According to N12, trigonal BiCu2Sn [P-3m1, #164] (P-3m1-ordered, unlike-pair fraction 25%) (remark: doubtful: it includes the strain energy of another functional's geometry) has a heat of formation of 0.01 eV atom⁻¹.

According to BLYP, cubic F3PtTl [Pm-3m, #221] has a Poisson's ratio (Voigt–Reuss–Hill average) of 0.418, a speed of sound (longitudinal, polycrystalline) of 3.092 km s⁻¹, a shear sound speed (polycrystalline) of 1.158 km s⁻¹ and a Debye characteristic temperature from elastic data of 149.7 K.

According to DFT-PBEsol, hexagonal C2InSnV4 [P-6m2, #187] has a bulk modulus B0 of 170 GPa.

At the PET-OMat-S (machine-learned potential) level, monoclinic AlGaN5ScY2 [Cm, #8] shows a lowest ω_opt(Γ) (< 0 if imaginary) of 98.74 cm⁻¹.

At the DFT-PBEsol level, Co2Pt2NiAl [C2/m] (-1.5% uniaxial strain along [001]) shows a maximum first-shell bond length around aluminum of 2.652 Å and a mean ε_trans of 0.435 %.

At the MACE-MPA-0 (machine-learned potential) level, BaSrNb2O6 [Fm-3m] shows a lowest ω_opt(Γ) (< 0 if imaginary) of -51.06 cm⁻¹.

According to optB88-vdW, Y2O2Te [I4/mmm] (-1% biaxial strain in the (110) plane) has a volume of 19.0 A^3/atom.

At the DFT-HSE06 level, triclinic AsCdGeP [P1, #1] shows a volume of 23.8 A^3/atom.

According to rMS-RPBEl, tetragonal AlCaIn2Mn [P4/mmm, #123] (remark: not the ground state; doubtful) has a heat of formation of 0.01 eV atom⁻¹.

According to DFT-HSE06, Sr2CdGeN [P21/m] (-3% biaxial strain in the (001) plane) has a calculated electronic band gap of 0.00 eV.

At the DFT-PBEsol level, cubic AlO6Pb2Ta [Fm-3m, #225] shows a ρ_calc of 9.947 g cm⁻³, a mean NN distance of 2.100 Å, an a of 7.828 Å and an avg. NN distance at the Al site (6 neighbors) of 1.925 Å.

At the r²SCAN+D3(BJ) level, C18H10S2 [P21/c] shows a volume of 10.3 A^3/atom. Experimentally, it has a volume of 10.55 Å³/atom (120 K, diffraction).